* C40 niobium disilicide (space group No. 180): a learned potential, at 300 K with vibrations, on a structure that the potential relaxed and DFT didn't volume at 300 K from a machine-learned potential including vibrational effects 14.57 Å3/atom; vs lab value: volume 14.60 Å³/atom (diffraction)
* Sn₁₆Cd₁₅MnAs₂₄P₈ (space group No. 1): a learned potential, at 300 K with vibrations, on a structure that the potential relaxed and DFT didn't volume at 300 K from a machine-learned potential including vibrational effects 26.90 Å3/atom